Computed values

bcc Fe in Im-3m was studied in DFT-PBEsol, where its density of electronic states g(E) within roughly 0.2 eV on either side of the Fermi level equals 0.938 states/eV per atom, its ⟨v$_F$⟩ equals 4.205 10⁵ m/s, its spin polarization near the Fermi level equals 44.79 % and its max. atomic spin moment m$_s$ equals 2.109 Bohr magnetons. As measured, it has an ordered moment of 2.2 μB (for Fe, neutron scattering). Within DFT-PBEsol, a (001)-oriented surface of monoclinic intermetallic Li$_2$Ag$_5$ in C2/m (8.6 Å thick film) is found to have a density of electronic states g(E) within roughly 0.2 eV on either side of the Fermi level of 0.350 states/eV per atom. orthorhombic tungsten titanium oxide (WTiO$_4$) in Cmmm was studied in DFT (LDA), where its density of electronic states g(E) within roughly 0.2 eV on either side of the Fermi level equals 0.586 states/eV per atom. Within DFT (LDA), the (001) surface of rutile VO2 in P42/mnm (5.7 Å film) is found to have a density of electronic states g(E) within roughly 0.2 eV on either side of the Fermi level of 0.524 states/eV per atom, a spin polarization near the Fermi level of 96.02 % and a max. atomic spin moment m$_s$ of 1.251 Bohr magnetons.